## PdPb2 in #140, (101) slab, d_slab = 4.5 Å
r²SCAN results
electron work function: 4.1 eV

## Li2TaSbO6 in R-3, (11-20) surface, 10.4 Å film
HSE06@PBE results
EA: 4.5 eV

## HfSiC2 in #160, (11-20) slab, d_slab = 9.9 Å
HSE06@PBE results
EA: 2.6 eV

## Li2SnN2 in #164, (10-11) slab, d_slab = 10.1 Å
PW91 results
calculated lowest direct bandgap: 1.278 eV

## InGaAsBi in #160, (11-20) slab, d_slab = 6.7 Å
PET-OMat-S+D3(BJ) (machine-learned potential) results
surface formation energy: 0.6 J m⁻²

## CdAsP in #24
LDA results
mean atomic volume: 23 Å3/atom

## YTaO4 in #119, (100) slab, d_slab = 4.0 Å
GGA-PBE results
calculated lowest direct bandgap: 4.684 eV
measured: bulk YTaO4 (C2/c): band gap 5.0 eV (transmittance)

## SiGe in #51, Al-for-Si substitution (Al_Si), 1 out of 16
mBJ results
calculated largest E_g near the Fermi energy: 0.913 eV
calculated highest occupied to lowest unoccupied eigenvalue gap: 0.000 eV
measured: Si0.5Ge0.5 (alloy, amorphous): optical gap 1.45 eV (film, hydrogenated a-Si,Ge:H, about 50 at.% Ge, glow discharge, Tauc plot)